DFT results

At the Boltzmann transport at a constant relaxation time (r²SCAN's bands fitted to HSE06's, with spin-orbit coupling) level, orthorhombic MgCd₂S₃ (space group #36) shows a peak thermoelectric power factor (PF) for electrons at 600 K with a constant relaxation time of 10 fs of 5.3 μW/(cm K²), a best-axis power factor S²σ at optimal electron doping at 600 K for a relaxation time of 10 fs of 5.5 μW/(cm K²), a maximum p-type power factor at 600 K (τ = 10 fs) of 33.4 μW/(cm K²), a best-axis power factor S²σ at optimal hole doping at 600 K for a relaxation time of 10 fs of 38.5 μW/(cm K²), a hole conductivity effective mass at p = 10²¹ cm⁻³ and 600 K of 1.66 m0 and a p-type Seebeck coefficient S (CRTA, p = 10²¹ cm⁻³, T = 600 K) of 140.4 uV/K. According to r2SCAN, monoclinic Zr₅TaC₆ (space group #12) has an incompressibility of 248 GPa. When CdSiAs2 (I-42d) is measured, the band gap is 1.6 eV, the band gap is 1.55 eV (chalcopyrite) and the density is 5.12 g/cm³ (chalcopyrite, X-ray density, X-ray diffraction). According to HSEsol, chalcopyrite CdSiAs₂ (space group #122) has a calculated smallest direct band-gap energy E_g,dir of 1.54 eV, a calculated electronic band gap E_g with SOC included of 1.49 eV, a ρ of 5.17 g/cm^3 and a formation energy ΔE_cp relative to the most competing phases of -54 meV/atom. At the r²SCANh level, tetragonal RaSr₃Ti₄O₁₂ (space group #123) shows a calculated electronic band gap E_g with SOC included of 2.97 eV, a ρ of 5.95 g/cm^3 and a formation energy ΔE_cp relative to the most competing phases of 11 meV/atom. According to AMSET without the carriers' screening of phonons (r²SCAN's bands fitted to HSE06's, with spin-orbit coupling), tetragonal LiCuGa₂Te₄ (space group #82) has an AMSET-predicted Seebeck coefficient α at 600 K for 10¹⁹ cm⁻³ electron doping of -300 uV/K and a 1/τ_POP (electrons, pure crystal, 600 K) of 49.7 per ps. At the r²SCAN+rVV10 level, orthorhombic LaTl₂Bi₂ (space group #63) shows a ρ of 10.09 g/cm^3, a formation energy ΔE_cp relative to the most competing phases of 17 meV/atom, an E_coh of 3.33 eV atom⁻¹ and a density of states at the Fermi energy of 0.34 per eV per atom. At the r2SCAN level, V3AlC2 (space group P63/mmc) shows an electrical resistivity of a square nanowire 8 nm wide at 300 K (r2SCAN, with any SOC correction) of 28.7 μΩ·cm, a τ_Drude(300 K) of 17.8 fs, a phonon-limited resistivity at 77 K from the Ziman formula (r2SCAN, including any spin-orbit correction) of 1.12 μΩ·cm, a ħω_p (r²SCAN) of 3.43 eV, a temperature coefficient of the phonon-limited resistivity at 300 K (r2SCAN, with any spin-orbit correction) of 0.507 % per K and a resistivity anisotropy ρ_max/ρ_min (r2SCAN, with any spin-orbit correction) of 3.17. At the r²SCAN, of the electrons alone, at long wavelengths level, tetragonal RbAgO (space group #139) shows a linear birefringence of 0.211 and an index of refraction of 1.885. According to r²SCAN+U, triclinic Li₅Ni₂(PO₄)₃ (space group #2) has a mean free path at which the normalized cumulative κ_ph reaches 0.5 at 300 K in r²SCAN+U BTE calculations of 12.6 nm and a 4-phonon to total scattering rate ratio τ_4ph⁻¹/τ_tot⁻¹ for heat-carrying modes (phonon BTE, r2SCAN+U, 300 K) of 14.4 %. At the r2SCAN level, hexagonal Sr₄Pd₅As₃ (space group #187) shows a magnetization M of 0.00 μB/atom. According to r²SCAN+rVV10, Mg2HgTe3 (space group Cc) has a r2SCAN-BTE κ_l ∥ a at 300 K of 1.20 W m-1 K-1, a r2SCAN lattice thermal conductivity κ_L in the b direction at 300 K from the phonon Boltzmann equation of 1.06 W m-1 K-1, a lattice thermal conductivity along the c axis at 300 K (BTE, r2SCAN) of 1.27 W m-1 K-1, a phonon mean free path at 50% cumulative lattice thermal conductivity at 300 K (BTE, r2SCAN) of 73.8 nm, an isotope-pure κ_ph at T = 300 K, averaged over directions (BTE, r2SCAN) of 1.19 W m-1 K-1 and a 4-phonon to total scattering rate ratio for heat-carrying modes (phonon BTE, r2SCAN, 300 K) of 25.2 %. According to phonons alone in r²SCAN, at 300 K, Ti3N2 (space group R-3c) has a r2SCAN electron mean free path at 300 K, including any spin-orbit correction of 4.9 nm and a phonon contribution to the electrical resistivity at 300 K at the r2SCAN level, with any spin-orbit coupling (SOC) correction included of 45.33 μΩ·cm.